First-principles data

In2HfSiO7 (010) [Cm], 13.2 Å film by hybrid DFT (HSE06) → calculated smallest valence-to-conduction band gap at the same k-point 4.290 eV
YAlO3, film with its surfaces parallel to the (010) planes, about 11 Å thick (on the ordered crystal's own axes), with Se for the outermost O by DFT-LDA → calculated smallest valence-to-conduction band gap at the same k-point 0.672 eV
Sc2InN3 [Cmcm] by DFT (PBEsol) → calculated smallest valence-to-conduction band gap at the same k-point 0.842 eV
MgSnN2 (110) [I-42d], 8.5 Å film by MS1 → calculated smallest valence-to-conduction band gap at the same k-point 1.056 eV; vs measured: bulk MgSnN2 (alloy, Fm-3m): band gap 2.3 eV